{"compound": "CdZn3S2Se2", "space_group": "P3m1", "system": "-2.4% biaxial strain in the (0001) plane", "method": "SevenNet-l3i5 (machine-learned potential)", "energy relative to the unstrained cell [meV/atom]": 8.834, "mean in-plane stress, positive in tension [GPa]": -2.612}
{"compound": "orthorhombic Zr₂PtNi", "space_group": "Amm2", "system": "+0.75% biaxial strain in the (001) plane", "method": "PBEsol", "lattice constant a [Å]": 4.167, "lattice constant b [Å]": 3.395, "lattice constant c [Å]": 10.01, "density [g/cm³]": 10.23, "mean distance to the nearest neighbour [Å]": 2.695, "shortest distance from Ni to its first shell of neighbours [Å]": 2.668}
{"compound": "Mo2Re2S7Se", "space_group": "P3m1", "method": "PBE+D3(BJ)", "lattice constant a [Å]": 3.145, "lattice constant c [Å]": 24.18, "density [g/cm³]": 6.954, "mean distance to the nearest neighbour [Å]": 2.405, "shortest distance from Se to its first shell of neighbours [Å]": 2.583, "longest distance from Se to its first shell of neighbours [Å]": 2.583}
{"compound": "orthorhombic Cd₃SSeTe", "space_group": "Imm2", "method": "r2SCAN", "energy of formation [eV per atom]": -0.68}
{"compound": "MoSeTe", "system": "two-dimensional structure, +4.8% biaxial strain in its plane", "method": "r2SCAN", "remark": "doubtful", "ionization potential [eV]": 5.55}
{"compound": "monoclinic ordered W₀.₅Mo₀.₅S₁.₅Se₀.₅", "space_group": "Cm", "method": "PBE+D3(BJ)", "volume [Å³ per atom]": 17.9}
{"compound": "tetragonal BaPr₂MnS₅", "space_group": "I4/mcm", "method": "PBE", "remark": "4f levels left out", "calculated gap between filled and empty bands at the mesh's k-points, which can be wider than the band gap (0 if under 0.1 eV) [eV]": 0.91}
{"compound": "trigonal ZrSiCSn", "space_group": "P3m1", "method": "rev-vdW-DF2", "calculated band gap [eV]": 0.00}
{"compound": "NaFeAs", "space_group": "P4/nmm", "system": "+2% uniaxial strain along [001]", "method": "PBE", "remark": "doubtful", "density of states within about 0.2 eV of the Fermi level [states/eV per atom]": 0.515, "energy relative to the unstrained cell [meV/atom]": 0.739, "uniaxial stress, positive in tension [GPa]": 0.766}
{"compound": "monoclinic AgInPBr", "space_group": "P2/m", "system": "at 1.5 GPa", "method": "PBEsol", "volume [Å³ per atom]": 21.2}
{"compound": "Bi2Te", "space_group": "P-3m1", "method": "PBE", "volume [Å³ per atom]": 35.5}
{"compound": "tausonite (SrTiO₃)", "system": "+2.25% shear strain between [110] and [001]", "method": "rigid-ion Morse (force field)", "energy relative to the unstrained cell [meV/atom]": 2.401, "shear stress [GPa]": 2.833}
{"compound": "tetragonal ordered Ge₀.₅Si₀.₅O₂", "space_group": "I4̄", "system": "+2% uniaxial strain along [001], other dimensions held", "method": "HSE06@PBE", "calculated band gap [eV]": 6.65}
{"compound": "tetragonal Sr₂TiRuO₆", "space_group": "P4/mmm", "system": "-1.5% biaxial strain in the (001) plane", "method": "PBE", "lattice constant a [Å]": 5.530, "lattice constant c [Å]": 3.931, "density [g/cm³]": 5.804, "mean distance to the nearest neighbour [Å]": 2.111, "shortest distance from Ru to its first shell of neighbours [Å]": 1.965, "longest distance from Ru to its first shell of neighbours [Å]": 1.974}
{"compound": "β-LaSc₃B₄O₁₂", "system": "-2% uniaxial strain along [1-100]", "method": "PET-OMat-S (machine-learned potential)", "volume [Å³ per atom]": 11.3, "expt.": "unstrained LaSc3B4O12 (Cc): volume 11.10 Å³/atom (diffraction)"}
{"compound": "orthorhombic ordered Sn₀.₅Ge₀.₅", "space_group": "Pmm2", "method": "LDA+SOC", "remark": "doubtful", "density of states within about 0.2 eV of the Fermi level [states/eV per atom]": 0.112}
{"compound": "WRu3", "space_group": "Pm-3m", "method": "PET-OMat-S (machine-learned potential)", "bulk modulus [GPa]": 291}
{"compound": "tetragonal CoCu₂Al₃", "space_group": "P4/mmm", "method": "PBEsol", "volume [Å³ per atom]": 12.3}
{"compound": "cubic Li₂O", "space_group": "Fm3̄m", "system": "-1% biaxial strain in the (111) plane", "method": "PBE+D3(BJ)", "lowest optical phonon at the zone centre (negative if imaginary) [cm⁻¹]": 478.6}
{"compound": "TaWMo3P5", "space_group": "P3m1", "method": "PBEsol", "energy of formation [eV per atom]": -0.75}
{"compound": "2H-WSSe", "space_group": "P63mc", "system": "+4.5% shear strain between [1-100] and [11-20]", "method": "GFN1-xTB (tight binding)", "energy relative to the unstrained cell [meV/atom]": 9.322, "shear stress [GPa]": 3.737}
{"compound": "cubic KI", "space_group": "Fm3̄m", "system": "-0.5% uniaxial strain along [110]", "method": "PBEsol", "density [g/cm³]": 3.199, "mean distance to the nearest neighbour [Å]": 3.504, "shortest distance from K to its first shell of neighbours [Å]": 3.504, "longest distance from K to its first shell of neighbours [Å]": 3.508, "mean transverse strain [%]": 0.172, "expt.": "unstrained KI (Fm-3m): density 3.175 g/cm³"}
{"compound": "Pb2NbTiO6", "space_group": "P4/mmm", "system": "+3.6% biaxial strain in the (110) plane, other dimensions held", "method": "PBEsol", "remark": "doubtful: the k-mesh, or the interpolation on it, may be too coarse", "density of states within about 0.2 eV of the Fermi level [states/eV per atom]": 0.261}
{"compound": "cubic Cs₂PbClF₆", "space_group": "Fm3̄m", "method": "r2SCAN", "density of states within about 0.2 eV of the Fermi level [states/eV per atom]": 0.947}